Simulation summary

SrAgCuGeS₄ in I4̄ was studied in HSE06+D3, where its computed least direct gap equals 2.03 eV, its computed band gap with spin-orbit coupling equals 1.91 eV, its density equals 4.68 g/cm³ and its energy above competing phases equals 4 meV/atom.
In2O3 in R-3m was studied in HSE06, where its computed least direct gap equals 2.42 eV. In the lab, In2O3 (cubic bixbyite, Ia-3) shows a band gap of 2.9 eV.
Within HSE06, LiBiO₃ in Pnna is found to have a computed least direct gap of 2.28 eV. Measurements on LiBiO3 (Pccn) find an optical gap of 1.7 eV (diffuse reflectance).
Rb₂BaSiO₄ in P2₁3 was studied in r²SCAN, where its computed least direct gap equals 4.67 eV.
CsBiWO6 in Imma was studied in r²SCAN+U, where its computed least direct gap equals 2.00 eV.
Within r²SCAN+rVV10, RbHgI3 in P4/mmm is found to have a computed least direct gap of 1.24 eV.
KAlP2 in P212121 was studied in HSE06, where its computed least direct gap equals 2.49 eV, its density equals 2.10 g/cm³ and its energy above competing phases equals 24 meV/atom.
Cs₃LiAgCuTeS₂ in P2₁/m was studied in HSE06+D3, where its computed least direct gap equals 1.89 eV, its computed band gap with spin-orbit coupling equals 1.82 eV, its density equals 5.18 g/cm³ and its energy above competing phases equals 59 meV/atom.
Y₂S₃ in Fddd was studied in r²SCANh, where its computed least direct gap equals 2.85 eV, its density equals 3.50 g/cm³ and its energy above competing phases equals 15 meV/atom. Measurements on Y2S3 (P21/m) find a density of 3.82 g/cm³. Measurements on Y2S3 (monoclinic, P21/m) find a band gap of 2.58 eV.
Within HSE06, NdGaN₂ in I4̄2d (remark: 4f levels left out) is found to have a computed least direct gap of 3.13 eV and a computed band gap with spin-orbit coupling of 2.89 eV.
Within HSE06, Be3WN4 in I-42m is found to have a computed least direct gap of 4.59 eV, a density of 6.26 g/cm³ and an energy above competing phases of 63 meV/atom.
Within HSE06, MgAl₂₈O₄₂ in R3 is found to have a computed least direct gap of 3.12 eV.